La3AgO6 in P2/m / PBEsol0 / theoretical direct band gap 3.282 eV
USbAsO6, nanosheet, ε_biax = +3% in plane / HSE06 / theoretical direct band gap 3.686 eV / avg. in-plane σ2D (tension > 0) 1.546 N/m
C5H3I2N in Fmm2 / rVV10 / theoretical direct band gap 3.102 eV
Ca3HfTiO7 in I4mm, under an applied pressure of 8 GPa / r2SCAN / theoretical direct band gap 2.657 eV
InGa3P4 in P3m1, -1% biaxial strain parallel to (10-10) / HSE06 / theoretical direct band gap 1.664 eV
TiPt3S8 in P-3m1 / PBEsol / theoretical direct band gap 0.293 eV
AlSH in P1 / evGW@r²SCAN / theoretical direct band gap 4.834 eV
Li3AcSb2 in P-3m1 / N12-SX / theoretical direct band gap 0.965 eV / direction-averaged hole mass mh (harmonic mean) 0.241 mₑ
orthorhombic inverse perovskite Sr3SiO / r²SCANh / theoretical direct band gap 0.979 eV; vs observed: band gap = 0.84 eV (powder, diffuse reflectance)
Li2MgSnSe4 in I-4 / HSE06 / theoretical direct band gap 2.850 eV / direction-averaged hole mass mh (harmonic mean) 0.618 mₑ; vs observed: Li2MgSnSe4 (orthorhombic diamond-like, Pmn21): band gap = 2.62 eV (powder, 300 K, UV-vis-NIR diffuse reflectance)
C8H20AuF6N4P in C2/m, under an applied pressure of 1 GPa / r²SCAN+rVV10 (remark: doubtful: the k-points may have missed a band edge, or a crossing of bands) / theoretical direct band gap 3.806 eV
La4SnPbO10 in P2/m, uniaxial ε_[010] = +4.5%, ε⊥ = 0 / HSE06 / theoretical direct band gap 2.466 eV / direction-averaged hole mass mh (harmonic mean) 1.846 mₑ / energy difference ΔE with respect to the unstrained lattice 25.31 meV atom⁻¹ / longitudinal stress in uniaxial tension (+) or compression (−) 12.47 GPa
CdHg4Se2Te3 in I-4m2 / B3LYP / theoretical direct band gap 0.255 eV
C2H6N10S2 in P-1, under an applied pressure of 1.5 GPa / DD-PBE0 / theoretical direct band gap 4.173 eV
2H-AgAlO2, +3.6% [11-20]/[1-100] shear strain / HSE06 / theoretical direct band gap 4.147 eV / energy difference ΔE with respect to the unstrained lattice 5.052 meV atom⁻¹ / shear stress 3.966 GPa
Cd2Sn2AsSb3 in C2, -2.25% biaxial strain in the (100) plane / HSE06 / theoretical direct band gap 0.194 eV
GaBP2 in P3m1 / evGW0@r²SCAN / theoretical direct band gap 1.443 eV
C8H16N2O8S2 in P-1, under uniaxial strain of -1% in the [001] direction / HSE06+D3 / theoretical direct band gap 4.817 eV
RbCsAg2Te2 in P-3m1 / PBEsol / theoretical direct band gap 0.491 eV
CHI3 in P63, at 8 GPa / TASK / theoretical direct band gap 2.253 eV
Si3Ge5 in R3m / r²SCAN+rVV10 / theoretical direct band gap 0.817 eV
AgLi2AcBi2 in P-3m1 / HSE06 / theoretical direct band gap 0.936 eV
CsPCl6 in F-43m / RS-DDH / theoretical direct band gap 5.505 eV
rock-salt CdSe, +1.8% [110]/[001] shear strain / HSE06 (remark: doubtful) / theoretical direct band gap 1.727 eV; vs observed: unstrained CdSe (P63mc): band gap = 1.74 eV (300 K)
Hf2ZrSnS8 in P1, under an applied pressure of 1 GPa / HSE06+D3(BJ) / theoretical direct band gap 1.553 eV
Ta2O5 in C2/m / WC / theoretical direct band gap 3.305 eV; vs observed: Ta2O5 (Amm2): band gap = 4.0 eV (powder, diffuse reflectance)
orthorhombic NaBF4 / HSE06@PBE / theoretical direct band gap 10.58 eV
2H-Ge, +1.5% [0001]/[1-100] shear strain / HSE06 / theoretical direct band gap 0.330 eV
CuGa4AlTe8 in P-42m, under uniaxial strain of -1.5% in the [001] direction / TASK / theoretical direct band gap 1.002 eV
Na2PbSiSe4 in I-42m / DD-r²SCANH / theoretical direct band gap 2.538 eV / median optical transition energy 5.824 eV
BaSrW2O8 in I-4 / LC-ωPBE / theoretical direct band gap 11.83 eV
Mg8SSe7 in P3m1, -4.5% biaxial strain parallel to (0001) / GW (G0W0@PBEsol) / theoretical direct band gap 3.924 eV